[DFT-PBE] Pb6S5Se [P2/m]: a-axis length = 7.400 Å, b lattice parameter = 4.272 Å, c-axis length = 10.47 Å, crystal density = 7.439 g/cm3, average nearest-neighbor distance = 3.008 Å, mean Se–neighbor distance (6 nearest neighbors) = 3.070 Å
[DFT-PBE] SrMg2N2 [P-3m1]: a-axis length = 3.639 Å, c-axis length = 6.397 Å [experiment: a = 3.622, c = 6.359 Å]
[DFT-PBEsol] intermetallic Ag3Cu3Sn2 [Pm]: a-axis length = 4.840 Å, b lattice parameter = 4.439 Å, c-axis length = 6.000 Å, β angle of the conventional unit cell = 91.23 °
[DFT-r2SCAN] GaBPAs [P3m1]: a-axis length = 3.583 Å, c-axis length = 6.075 Å
[PBE+D3(BJ)] ZrMoS4 (zirconium molybdenum sulfide) [P-6m2], substitutional arsenic impurity at the sulfur site (AsS) (next to 3 Zr), 6.25% As substitution: a-axis length = 3.315 Å, c-axis length = 12.17 Å, mean dopant-site bond length (CN = 3) = 2.771 Å, change in cell volume per atom = -0.031 %
[DFT-PBEsol] Cd2HgTe3 [P3m1], Tl substituting for Hg, 1 in 4: a-axis length = 4.630 Å, c-axis length = 11.32 Å, mean dopant-site bond length (CN = 4) = 2.983 Å, change in cell volume per atom = 1.950 %
[DFT-r2SCAN] In4AlAsSb4 [Cm], substitutional cadmium impurity at the indium site (CdIn) (site 1 of 4), 1/12 substitution: a-axis length = 7.795 Å, b lattice parameter = 4.521 Å, c-axis length = 18.67 Å, mean dopant-site bond length (CN = 4) = 2.784 Å, change in cell volume per atom = -0.530 %
[DFT-r2SCAN] Ga2AsSb [P3m1]: a-axis length = 4.164 Å, c-axis length = 6.875 Å, crystal density = 5.408 g/cm3, average nearest-neighbor distance = 2.513 Å, mean Ga–neighbor distance (4 nearest neighbors) = 2.561 Å
[DFT-PBEsol] InAs (indium arsenide) [I-4m2], at a (001) biaxial strain of -3%: a-axis length = 4.175 Å, c-axis length = 6.288 Å
[DFT-r2SCAN] Si2CGe [P3m1], substitutional phosphorus impurity at the germanium site (PGe), 1/9 substitution: a-axis length = 3.449 Å, c-axis length = 5.863 Å, mean dopant-site bond length (CN = 4) = 2.243 Å, change in cell volume per atom = -0.663 %
[PBE+D3(BJ)] W3MoSe6Te2 [P3m1]: a-axis length = 3.334 Å, c-axis length = 26.02 Å
[DFT-PBEsol] ilmenite NaSbO3 [R-3]: a-axis length = 5.335 Å, c-axis length = 16.02 Å, crystal density = 4.863 g/cm3, average nearest-neighbor distance = 2.063 Å, mean Na–neighbor distance (6 nearest neighbors) = 2.439 Å [experiment: a = 5.301, c = 15.932 Å (diffraction), density = 4.95 g/cm³ (brizziite, calculated from X-ray cell)]